We ran LDA on rhombohedral CoIr [R-3m] and found that its lattice constant a is 2.616 Å, its lattice constant c is 12.31 Å, its density is 17.15 g/cm³, its mean distance to the nearest neighbour is 2.547 Å and its shortest distance between two atoms is 2.547 Å.

When rhombohedral Ge₃C [R3m] is calculated with PBE, the lattice constant a is 3.663 Å, the lattice constant c is 18.40 Å, the density is 5.357 g/cm³, the mean distance to the nearest neighbour is 2.144 Å and the shortest distance between two atoms is 2.008 Å.

When beta-AlPt is calculated with PBEsol, the lattice constant a is 3.060 Å.

When MgZn3Te4 [I-42m] is calculated with PBEsol, the lattice constant a is 6.156 Å, the lattice constant c is 12.29 Å, the density is 5.210 g/cm³, the mean distance to the nearest neighbour is 2.645 Å and the mean distance from Zn to its 4 nearest neighbours is 2.632 Å.

When monoclinic AlGa₃N₄ [Cm] is calculated with PBEsol, the lattice constant a is 11.65 Å, the lattice constant b is 3.165 Å and the lattice constant c is 5.478 Å.

We ran PBEsol on the Al_Sn defect in orthorhombic SnHfS₄ [Imma] (1 of 4 replaced) and found that its lattice constant a is 7.134 Å, its lattice constant b is 7.187 Å, its lattice constant c is 10.35 Å, its mean distance from the doped site to its 6 nearest neighbours is 2.447 Å and its change in volume per atom is -2.996 %.

We ran r2SCAN+D3(BJ) on hexagonal WSeTe [P6₃mc] and found that its lattice constant a is 3.414 Å and its lattice constant c is 13.56 Å.

When the P_N defect (next to 2 Nb and 3 Ta) in hexagonal NbTaN₂ [P-6] (1 of 18 replaced) is calculated with PBEsol, the lattice constant a is 5.244 Å, the lattice constant c is 5.826 Å, the mean distance from the doped site to its 5 nearest neighbours is 2.323 Å and the change in volume per atom is 2.961 %.

We ran PBEsol on tetragonal Ni₃Pt₂Fe₅ [P4/mmm] and found that its lattice constant a is 2.592 Å and its lattice constant c is 17.74 Å.

We ran PBE on Ge3Si [R-3m] and found that its lattice constant a is 4.024 Å and its lattice constant c is 39.32 Å.

We ran r2SCAN on MgZnO2 [P3m1] and found that its lattice constant a is 3.259 Å and its lattice constant c is 15.43 Å.

We ran PBE on the Ga_In defect in zinc-blende indium antimonide (1 of 16 replaced) and found that its lattice constant a is 6.613 Å, its mean distance from the doped site to its 4 nearest neighbours is 2.729 Å and its change in volume per atom is -1.214 %.

When monoclinic Ti₄GeSi₇ [C2] is calculated with PBE, the lattice constant a is 8.597 Å, the lattice constant b is 8.323 Å, the lattice constant c is 4.834 Å and the β of the conventional cell is 90.03 °.

We ran r2SCAN on the O_P defect in rhombohedral Al₄PAs₃ [R3m] (1 of 4 replaced) and found that its lattice constant a is 3.986 Å, its lattice constant c is 38.42 Å, its mean distance from the doped site to its 4 nearest neighbours is 2.274 Å and its change in volume per atom is -1.974 %.

When cubic cesium aluminate [Fd-3m] is calculated with PBEsol, the lattice constant a is 8.120 Å. Experiment gives it a = 8.098 Å (diffraction).

When CaF2-type cobalt disilicide is calculated with LDA, the lattice constant a is 5.286 Å. In experiments on it, a = 5.367 Å (CaF2 type (C1), X-ray diffraction).